Calculated properties

Cu₂SiS₃ in Cmc2₁, (100) surface plane, 10.8 Å thick film by HSE06 => theoretical minimum direct energy gap 3.072 eV; vs measured: bulk Cu2SiS3 (Cc): band gap = 2.56 eV (powder)
RbAg₂Cl₃, film, in (010) orientation,, thickness t ≈ 8 Å (ordered-cell indices), Au substitution at the outermost Ag sites by HISS => theoretical minimum direct energy gap 2.740 eV
MgCd4S3Se2 in R3m by HSE06 => theoretical minimum direct energy gap 1.740 eV
BaAlSnH in P3m1, (11-20) surface, 6.9 Å film by HISS => theoretical minimum direct energy gap 0.891 eV
PbHfO₃ in R-3, (10-11) surface plane, 13.9 Å thick film by SOGGA => theoretical minimum direct energy gap 2.573 eV; vs measured: bulk PbHfO3 (perovskite, Pbam): band gap = 3.4 eV (optical measurement)
AcZnAsO in P4/nmm, (100) surface plane, 6.2 Å thick film by HSE06 => theoretical minimum direct energy gap 1.310 eV
MgCd₂ZnS₄ in R3m by HSE06 => theoretical minimum direct energy gap 2.557 eV
GaSiO₃ in P-31m, (10-10) surface plane, 8.1 Å thick film by HSEsol => theoretical minimum direct energy gap 4.496 eV